Simulation summary

When Fe3PtPd4Ni4 (space group Pmm2, No. 25) is calculated with MACE-MPA-0 (machine-learned potential) (remark: without LO-TO splitting), the highest zone-center phonon frequency is 243 cm⁻¹.

When CeRu2Si2 (space group I4/mmm, No. 139) (-1% (001) biaxial strain) is calculated with PBEsol (remark: without LO-TO splitting), the highest zone-center phonon frequency is 403 cm⁻¹.

When ZnCdTe2 (space group P-4m2, No. 115) is calculated with PBE (remark: without LO-TO splitting), the highest zone-center phonon frequency is 159 cm⁻¹.

We ran r2SCAN on In2S3 (space group R-3, No. 148) (remark: without LO-TO splitting) and found that its highest zone-center phonon frequency is 334 cm⁻¹. In experiments on In2S3 (beta, I41/amd), the highest zone-centre phonon is 368 cm⁻¹ (300 K, Raman).

We ran PET-OMat-S (machine-learned potential) on V2C (space group Fd-3m, No. 227) (remark: without LO-TO splitting) and found that its highest zone-center phonon frequency is 767 cm⁻¹.

We ran LDA on Li2SnMoO6 (space group R-3) (remark: without LO-TO splitting) and found that its highest zone-center phonon frequency is 849 cm⁻¹.

We ran PET-MAD-S 1.6 (machine-learned potential) on SnPtS2Te2 (space group Cm, No. 8) (remark: without LO-TO splitting) and found that its highest zone-center phonon frequency is 307 cm⁻¹.

We ran PET-MAD-S 1.6 (machine-learned potential) on Ta4NbC5 (space group P-6m2, No. 187) (remark: without LO-TO splitting) and found that its highest zone-center phonon frequency is 578 cm⁻¹.